Computed values

Crystal & Symmetry & measured & Theory & Mean atomic volume [Å3/atom] \\
\hline
orthorhombic Hg3Te2S & Cmc2_1, #36 & - & r²SCAN+rVV10 & 31.4 \\
monoclinic AuBrF6 & P2_1, #4 & volume = 16.37 Å³/atom (diffraction) & r²SCAN+rVV10 & 15.2 \\
cubic Sr2HfZrO6 & Fm-3m, #225 & - & r²SCAN & 14.1 \\
monoclinic Y4N2S3 & C2/m, #12 & - & r²SCAN & 21.2 \\
ilmenite CdSnO3 & R-3 & - & r²SCAN & 13.0 \\
IO2F & P212121 & - & r²SCAN+rVV10 & 14.2 \\
B2 PbTe & - & PbTe (Fm-3m): volume = 33.73 Å³/atom (diffraction) & r²SCAN+rVV10 & 31.1 \\
tetragonal YAu2Si2 & I4/mmm, #139 & - & r²SCAN & 18.4 \\
monoclinic Fe2C2N3H3F5 & C2/c, #15 & - & r²SCAN & 10.7 \\
tetragonal Y2Cu2O2SeS & P4mm, #99 & - & r²SCAN & 15.8 \\
triclinic BaSc2(SeO3)4 & P-1, #2 & - & r²SCAN & 15.9 \\
BaGa2SiS6 & P1 & - & r²SCAN & 23.2 \\